According to r²SCAN, La4In3Ga [R-3m] has a volume per atom of 29.9 Å3/atom. At the SCAN0 level, ordered GaAs₀.₂₅Sb₀.₇₅ [P4̄m2] shows a calculated lowest direct band-gap energy E_dir of 1.218 eV. In experiments on GaAs0.25Sb0.75 (alloy, F-43m), the band gap is 0.68 eV (polycrystal, 300 K, optical). According to r²SCAN, MoAl₃ [P6₃/mmc] has a mass per unit volume of 4.923 g cm⁻³, a mean nearest-neighbour (NN) spacing of 2.758 Å, a unit cell dimension a of 5.522 Å, a c of 4.519 Å and a Mo-site bond length averaged over the 12 nearest neighbours of 2.764 Å. At the r²SCAN+D3(BJ) level, HgF [I4/mmm] shows a volume per atom of 18.1 Å3/atom. Experiment gives it a volume of 18.25 Å³/atom (diffraction). According to r²SCAN, beta-cristobalite SiO₂ [I4̄2d] ((110) biaxial strain, ε = +1.5%) has an elastic strain energy of 1.872 meV per atom and an average in-plane stress (σxx + σyy)/2 (tensile > 0) of 1.321 GPa. According to r²SCAN, NiAs-type PtSn [P63/mmc] has a resistivity ρ at 300 K of 7.6 μΩ-cm. According to r²SCAN, Mn₃ZnS₂Te₂ [Pm] has a volume per atom of 25.4 Å3/atom. According to GGA-PBEsol, Al₂Ga₂N₂AsSb [Pmm2] has an average DOS within approximately ±0.4 eV of the Fermi level of 0.177 states/eV per atom and a highest Γ-point phonon frequency of the simulation cell of 758.8 cm⁻¹. At the MACE-MPA-0+D3(BJ) (machine-learned potential) level, Te₂As₂Se [R3̄m] shows a Hill shear modulus of 14.04 GPa, an E_VRH of 36.46 GPa, an elastic modulus C11 of 76.94 GPa, an elastic modulus C12 of 26.74 GPa, an elastic modulus C13 of 20.63 GPa and an elastic modulus C33 of 25.89 GPa. At the LDA level, KInO2 [P-3m1] shows a calculated E_gap of 2.37 eV. According to r²SCAN+rVV10, NaMoTl₂F₆ [Fm3̄m] ((111) biaxial strain, ε = -1%) has a calculated E_gap of 1.70 eV. At the TPSS level, Ba₂NbS₂Se₂ [I4/mmm] shows a calculated E_gap of 0.00 eV.